- GeO₄Si [Cmmm], (100) slab, d_slab = 12.3 Å: PW91 (remark: doubtful: it includes the strain energy of another functional's geometry) surface energy γ 1.00 J m⁻²
- Gd₂O₂Se [I4/mmm]: PBEsol maximum local spin moment 6.776 μB
- Al₃InO₆ [R3]: r2SCAN (remark: doubtful: it includes the strain energy of another functional's geometry) E_form -2.93 eV atom⁻¹
- GeN₄Si₂ [P2₁/m], neutral Ge vacancy, 28 atoms per supercell, pure elements as reference: PBE (remark: doubtful: it includes the strain energy of another functional's geometry) E_form 8.86 eV
- Ge₂SSe [Pmc2₁], nanosheet, layer count 2: vdW-DF-cx computed Eg 1.24 eV; vs lab value: bulk Ge2SSe (alloy, Pnma): band gap 1.38 eV (polarised absorption and photoreflectance)
- HfNi₃ [P6₃/mmc], Ta on the Hf site, 1 of 6 replaced: PBE density of states within about 0.4 eV of the Fermi energy 0.381 states/eV per atom
- Ge₂SbScTe₅ [P3m1], neutral Sb vacancy, 36-site supercell: rVV10 (remark: doubtful) M_tot per cell 0.488 μB, maximum local spin moment 0.038 μB
- CoGeMgO₄ [Imma], neutral O vacancy (next to 1 Co, 1 Ge and 2 Mg), 28-site supercell: PBEsol M_tot per cell 0.000 μB, maximum local spin moment 2.325 μB
- N₂PbSi [P3m1], nanosheet, layer count 2: SCAN (remark: doubtful) electron work function 6.16 eV
- ZrSnGe2O8 [C222]: PBEsol bulk modulus B0 170 GPa
- bcc V, (110) slab, d_slab = 10.6 Å: WC (remark: doubtful: it includes the strain energy of another functional's geometry) surface energy γ 2.59 J m⁻²; vs lab value: V (bcc, Im-3m): mean surface energy 2.5 J/m²
- Tl [P63/mmc], (0001) surface, 13.9 Å film: r2SCAN electron work function 3.50 eV; vs lab value: Tl (P63/mmc): work function 3.7 eV (average of many determinations)
- GeNi, slab model of the (001) surface, thickness ≈ 12 Å, Si substituted for the outermost Ge: PBEsol mean nearest-neighbour distance 2.300 Å, geometric thickness (center to center of the outermost atoms) 9.630 Å, shortest interatomic distance between a substituted site and the remainder of the film 2.214 Å
- Al₄CuRu [P4/mmm], neutral Cu antisite on the Al site, 24 atoms per supercell, pure elements as reference: PET-OMAD-S (machine-learned potential) E_form 0.43 eV
- GeLi₂Zn [F4̄3m], (110) slab, d_slab = 10.8 Å: r2SCAN (remark: doubtful: it includes the strain energy of another functional's geometry) surface energy γ 0.73 J m⁻²
- Al₄NiZn [I422], (100) slab, d_slab = 15.1 Å: r2SCAN+rVV10 electron work function 4.41 eV